Calculated properties

At the DFT (PBE) level, NiAs-type SnCu in P63/mmc (-1.2% biaxial strain in the (0001) plane) shows a calculated band gap of 0.0 eV. According to HSE06@PBE, defect chalcopyrite zinc thiogallate has a calculated band gap of 3.5 eV. According to PBE0@PBE, A-type lanthanum oxide has a calculated band gap of 6.5 eV. Experimentally, it has a band gap of 5.4 eV. At the HSE06@PBE level, MgZn₂O₃ in No. 119 (+2% biaxial strain in the (100) plane, other dimensions held) shows a calculated band gap of 3.1 eV. When MgZn2O3 (alloy, P63mc) is measured, the band gap is 3.99 eV (film, optical transmission). According to hybrid DFT (HSE06), Nowotny–Juza lithium zinc phosphide (at 8 GPa) has a calculated band gap of 1.8 eV. Experimentally, LiZnP (half-Heusler, F-43m) at ambient pressure has a band gap of 2.04 eV. At the DFT (PBEsol) level, zinc-blende gallium arsenide in No. 216 (-1.5% biaxial strain in the (111) plane) shows a calculated band gap of 0.5 eV. As measured, unstrained GaAs (F-43m) has a band gap of 1.4 eV (300 K). According to hybrid DFT (HSE06), wurtzite Si₀.₅Ge₀.₅ in No. 186 (+1.2% biaxial strain in the (0001) plane) has a calculated band gap of 0.9 eV. Measurements on Si0.5Ge0.5 (alloy, amorphous) find an optical gap of 1.45 eV (film, hydrogenated a-Si,Ge:H, about 50 at.% Ge, glow discharge, Tauc plot). According to HSE06@PBE, In₂AlN₃ in No. 164 (+2.4% uniaxial strain along [0001]) has a calculated band gap of 1.9 eV. At the GW (G₀W₀@PBE) level, cubic BaF2 in Fm-3m shows a calculated band gap of 9.7 eV. When it is measured, the band gap is 10.59 eV. According to GW (G₀W₀@PBE), In₂AlSb₃ in No. 156 has a calculated band gap of 0.7 eV. According to DFT (LDA), ZrWN in No. 129 has a calculated band gap of 0.0 eV. According to HSE06@PBE, tetragonal CsAuI₃ perovskite in No. 139 has a calculated band gap of 0.7 eV. In experiments on CsAuI3 (I4/mmm), the band gap is 1.31 eV (mixed-valence double perovskite, direct).